Compound; Symmetry; System; Method; Remark; Result; measured
C2 Ta1 W1; -; (11-20) slab, about 7 Å thick; r²SCAN; -; density of states within about 0.2 eV of the Fermi energy 0.498 states/eV per atom; -
BaMnFeAs2; I-4m2; (100) surface, 7.9 Å film; r2SCAN+rVV10; doubtful; spin polarisation of the electronic states near the Fermi level 12.82 %; -
Nb5 V1 W4(110); P4/mmm, tetragonal; 9.0 Å film; HSE06; -; electron work function 4.72 eV; -
Al3 Ga2 Mg3 Pd1; P-62m, hexagonal; -; GGA-PBEsol; without LO-TO splitting; highest Γ-point phonon frequency 302 cm-1; -
Zr2Ta2MoC5; Imm2; Se substituting for C (site 2 of 5), 1 in 15; rev-vdW-DF2; -; density of states within about 0.4 eV of the Fermi energy 0.350 states/eV per atom; -
Ag1 In1 Ti1(100); C2/m, monoclinic; 7.1 Å film; HSE12; -; calculated VBM–CBM gap 0.00 eV; -
Cr5 Se8 Tl1; P-1, triclinic; -; TM; -; largest local spin magnetic moment μ_spin 3.026 Bohr magnetons; -
Al1 C1 Ti3; Pm-3m, cubic; Ga-for-Al substitution, 1 in 8; HSE06; -; ΔE_sub -0.17 eV; -
RhPt2Zn4; I4/mmm; neutral Rh-on-Zn antisite, 28-atom cell; HSE06; -; density of states within about 0.4 eV of the Fermi energy 0.256 states/eV per atom; -
Ru3PtGa4; R-3m; neutral Pt vacancy, 32-atom cell; GGA-PBEsol; -; density of states within about 0.4 eV of the Fermi energy 0.471 states/eV per atom; -
vanadium dioxide(R); -; Mo-for-vanadium substitution, 1 in 8; HSE06; doubtful: the cells may be in different spin or electronic states, so their differences needn't come from the stated change; density of states within about 0.4 eV of the Fermi energy 0.008 states/eV per atom; -
YCu2Si2; Fmmm; -; GGA-PBEsol; -; "density of states within about 0.4 eV of the Fermi energy 0.226 states/eV per atom; polycrystalline shear modulus in the Voigt-Reuss-Hill approximation 79.57 GPa; Young's modulus E in the Hill approximation 198.1 GPa; Poisson's ratio (Voigt–Reuss–Hill average) 0.245; isotropic aggregate V_P 6.304 km/s; polycrystalline shear wave velocity 3.664 km/s"; -
NiAgCu2; R3m; -; EAM (force field); without LO-TO splitting; highest Γ-point phonon frequency 254 cm-1; -
Cu2 Hg1 S4 Sn1; I-42m, tetragonal; -; HSE06; -; "calculated largest gap near E_F 0.848 eV; calculated E_gap (HOMO-LUMO) 0.848 eV"; band gap 0.83 eV (powder, UV/Vis/NIR diffuse reflectance)
In3 P2 Sb1; P3m1, trigonal; neutral P interstitial, 48-atom cell; HSE06; doubtful; "M_tot per cell 0.500 Bohr magnetons; largest local spin magnetic moment μ_spin 0.110 Bohr magnetons"; -
N1 P2 W3; P-62c, hexagonal; -; SevenNet-l3i5 (machine-learned potential); -; formation enthalpy -0.19 eV per atom; -
C3 Fe1 La3(110); Cmcm, orthorhombic; 13.4 Å film; GGA-PBEsol; -; surface energy σ 1.62 J/m^2; -
Pd1 Si1 Zr1(10-10); P-62m, hexagonal; 11.4 Å film; r2SCAN+SOC; doubtful: it includes the strain energy of another functional's geometry; surface energy σ 2.34 J/m^2; -
HfSn3O8; Cm; neutral O vacancy (site 8 of 8), 36-atom cell, from the pure elements; HSE06; -; E_form 5.03 eV; -
Nb7 P8 Ta1; Cmm2, orthorhombic; -; HSE06; -; bulk modulus 211 GPa; -
Fe1 Ga2 Zr6; P-62m, hexagonal; neutral Ga vacancy, 27-atom cell, from the pure elements; r2SCAN+rVV10; doubtful: it includes the strain energy of another functional's geometry; E_form 3.35 eV; -
Ba2 Ir1 O6 Zn1; Fm-3m, cubic; -; r2SCAN+D3(BJ)-ATM; not the ground state; largest local spin magnetic moment μ_spin 1.313 Bohr magnetons; -
Al5 Hf1 Rh6(010); Cmmm, orthorhombic; 18.9 Å film; SOGGA; -; electron work function 4.95 eV; -
SrMg2Ag; Cmcm; -; mTASK; -; density of states within about 0.2 eV of the Fermi energy 0.427 states/eV per atom; -